First-principles data

| Formula | Symmetry | System | Functional | Computed smallest direct gap [eV] | experiment |
|---|---|---|---|---|---|
| InGaN2 | R3m | - | HSEsol | 1.234 | In0.5Ga0.5N (alloy, wurtzite, P63mc): band gap 1.75 eV (film, 295 K, optical absorption) |
| P | - | free-standing 2D crystal | vdW-DF-C09 | 0.709 | - |
| BiSb5Te9 | - | free-standing 2D crystal | HSE06@PBE | 1.294 | - |
| 4H-SiC | P63mc | +1.6% biaxial strain in the (11-20) plane | hybrid DFT (HSE06) | 4.254 | unstrained SiC (3C, F-43m): smallest direct gap 5.8 eV (X5v-X1c critical point transition, assigned with band calculation, reflectivity) |